α-Po: calculated and measured properties

### Volume
| source | value | notes |
|---|---|---|
| DFT (PBEsol) | 35.84 Å³/atom | calculated |
| MS-B86bl | 36.21 Å³/atom | calculated |
| HSE06 hybrid DFT | 36.16 Å³/atom | calculated |
| WC | 36.48 Å³/atom | calculated |
| r2SCAN meta-GGA | 37.14 Å³/atom | calculated |
| PET-MAD-S 1.6 (machine-learned potential) | 36.82 Å³/atom | calculated |
| r²SCAN+rVV10 | 36.47 Å³/atom | calculated |
| expt. | 37.43 Å³/atom | 283 K, diffraction |

### Density
| source | value | notes |
|---|---|---|
| r²SCAN+rVV10 | 9.51 g/cm³ | calculated |
| r2SCAN meta-GGA | 9.343 g/cm³ | calculated |
| expt. | 9320 kg/m³, or 9.32 g/cm³ | α-Po, 298 K |
| expt. | 9.2 g/cm³ | cubic, 293 K |
| expt. | 9.3 g/cm³ | α, simple cubic |

### Lattice constant a
| source | value | notes |
|---|---|---|
| r2SCAN meta-GGA | 3.337 Å | calculated |
| expt. | 3.37 Å | simple cubic, 298 K |

### Cohesive energy
| source | value | notes |
|---|---|---|
| r²SCAN+rVV10 | 2.44 eV/atom | calculated |
| expt. | 144 kJ/mol, or 1.49 eV per atom | atomization enthalpy |
| expt. | 146 kJ/mol, or 1.51 eV per atom | atomisation enthalpy |
| expt. | 34.5 kcal/mol, or 1.5 eV per atom | 298 K |
| expt. | 142 kJ/mol, or 1.47 eV per atom | enthalpy of atomization |

### Band gap
| source | value | notes |
|---|---|---|
| MS-B86bl | 0.00 eV | calculated |
| optPBE-vdW | 0.00 eV | calculated |
| SOGGA | 0.00 eV | calculated |
| r2SCAN meta-GGA | 0.00 eV | calculated |
| HSE12s | 0.00 eV | calculated |
| PBEsol+SOC | 0.00 eV | calculated |
| HSE06 hybrid DFT | 0.00 eV | calculated |
| r²SCAN+D3(BJ) | 0.00 eV | calculated |
| DFT (PBEsol) | 0.00 eV | calculated |
| WC | 0.00 eV | calculated |
| r²SCAN+rVV10 | 0.00 eV | calculated |
| r²SCAN+SOC | 0.00 eV | calculated |
| DFT-LDA | 0.00 eV | calculated |
| HSE12 | 0.00 eV | calculated |
| expt. | 0 eV | metallic, no gap |